Simulation summary

Calculations on orthorhombic C1 Hf4 Mo4 N7 (space group Amm2, No. 38) (P = 5 GPa) with DFT (PBEsol) yield a DOS within ~0.4 eV of EF of 0.427 states/eV per atom.
Measurements on MnB (Pnma) find a volume of 8.59 Å³/atom (300 K, diffraction). With DFT (PBE), we obtain for FeB-type MnB (space group Pnma) (no spin) an atomic volume of 8.0 Å^3/atom.
Calculations on wurtzite boron nitride (+1.5% strain along [0001], no Poisson relaxation) with MACE-MPA-0 (machine-learned potential) yield an E_strained − E_unstrained of 3.832 meV atom⁻¹ and a uniaxial stress (+ tensile, − compressive) of 13.61 GPa.
Calculations on rhombohedral ordered AlP0.5Sb0.5 (space group R3m, No. 160) ((0001) biaxial strain, ε = -1.6%) with DFT (PBE) yield an E_strained − E_unstrained of 5.658 meV atom⁻¹ and an average in-plane stress (σxx + σyy)/2 (tensile > 0) of -2.289 GPa.
Calculations on Sc3InN4 (space group Cmmm) with r2SCANh yield a computed Eg of 1.80 eV.
Calculations on trigonal ordered W0.25Mo0.75N (space group P3m1, No. 156) (ordered, space group P3m1, 6% unlike pairs) with MACE-MPA-0 (machine-learned potential) yield a ΔHf of -0.37 eV atom⁻¹.
Calculations on rhombohedral K1 La1 S1 Te1 (space group R3m, No. 160) with PET-OMat-S (machine-learned potential) yield an isotropic shear modulus μ (Hill approximation) of 17.59 GPa, an isotropic Young's modulus in the Voigt–Reuss–Hill (VRH) scheme of 44.02 GPa, an elastic modulus C11 of 59.87 GPa, an elastic modulus C12 of 18.70 GPa, an elastic modulus C13 of 17.02 GPa and an elastic modulus C33 of 43.34 GPa.
With DFT (PBE), we obtain for rhombohedral rubidium oxide (space group R-3m, No. 166) (remark: doubtful: the gap is so narrow that the bands may be inverted) a directional harmonic mean hole mass ⟨1/mh*⟩⁻¹ of 4.831 mₑ.
Experimentally, PtSn (P63/mmc) has a volume of 19.81 Å³/atom (diffraction). With r2SCAN meta-GGA, we obtain for NiAs-type PtSn (space group P63/mmc) an atomic volume of 20.4 Å^3/atom.
Calculations on an atomically thin sheet of germanium selenide (-1% in-plane biaxial strain) with HSEsol yield an ionization potential (IP) of 4.29 eV.
Calculations on cubic Cs2 F6 Fe1 Tl1 (space group Fm-3m, No. 225) ([110]–[001] shear strain: +3.38%) with DFT (PBE) yield a max. atomic spin moment ms of 4.297 Bohr magnetons.
Calculations on orthorhombic Al4 Ta1 Ti1 (space group Amm2, No. 38) with PET-MAD-S 1.6 (machine-learned potential) yield a lowest q = 0 optical phonon frequency ν_opt (minus sign if imaginary) of 166.6 1/cm.